Simulation summary

crystal	symmetry	theory	volume per atom [Å^3/atom]	observed
CsSiF5	Cmc21	DFT-PBE	18.9	-
Fe2 O3	R3m	r2SCAN+U	10.7	Fe2 O3 (R-3c): volume = 10.06 Å³/atom (diffraction)
Cr1 F7 K1 Mo1	P21/m	DFT-PBE	20.6	-
Be1 Hf1 Zn1	Immm	r2SCAN+rVV10	14.7	-
F4 Li1 Mn1	P21/c	DFT-PBE	11.5	-
Mn2 V3	P4/nmm	DFT-r2SCAN	13.3	-
Au1 Rb1 S1	Cmcm	r2SCAN+rVV10	28.8	volume = 29.63 Å³/atom (diffraction)
As2 P4 Sn3 Zn3	Cm	DFT-r2SCAN	23.5	-
Fe3 Ga1 Nb2	P63/mmc	DFT-r2SCAN	13.9	-
In1 Lu3 O6	P21/c	DFT-HSE06	13.0	-
N2 Na1 Ta1	R-3m	DFT-r2SCAN	11.9	-
Zr3Ti3RuZn2	P-62m	DFT-r2SCAN	18.3	-
SrMoO4	I41/amd	DFT-PBE	17.3	SrMoO4 (I41/a): volume = 14.71 Å³/atom (diffraction)
F18 Li3 Ni4	P321	r2SCAN+U	10.4	-
Bi1 I3 Li4 Se2	P3m1	r2SCAN+D4	25.6	-
Be1 Fe4 P1	I422	DFT-r2SCAN	10.6	-
B2 O5 Pa1	I41/amd	DFT-r2SCAN	12.8	-
Ag2 F6 Li1 Rh1	R-3	DFT-r2SCAN	12.1	-
Bi2 Ir1	Pnnm	DFT-r2SCAN	25.4	-
As2 Cr1 V1	Pnnm	DFT-r2SCAN	16.5	-
Cs2 O3 Pb1	Cmcm	r2SCAN+rVV10	22.1	-
Ba1 Fe2 Te3	Amm2	r2SCAN+rVV10	30.1	-
Be3 Cr2 Mg1	P63/mmc	DFT-r2SCAN	11.8	-
BaB2O4	P-1	DFT-r2SCAN	12.0	BaB2O4 (R3c): volume = 13.75 Å³/atom (98 K, diffraction)
Na2LuIO6	R3	DFT-PBE	14.0	-
Bi1 Hg1 Na1 Tl1	Pmmm	DFT-r2SCAN	27.4	-
Ba1 F2	P4/nmm	PBE0	18.4	Ba1 F2 (Fm-3m): volume = 19.86 Å³/atom (diffraction)
NaCuO	I4/mmm	r2SCAN+rVV10	14.6	volume = 15.27 Å³/atom (diffraction)
Ca1 Co1 Fe3 Na3 O8	P1	DFT-r2SCAN	13.6	-
Mg2ZnP2	Cm	HSEsol	18.1	-
Al12 Mg16 Sm1	I-43m	DFT-r2SCAN	19.8	-
Na2CoO3	Cc	DFT-r2SCAN	14.0	-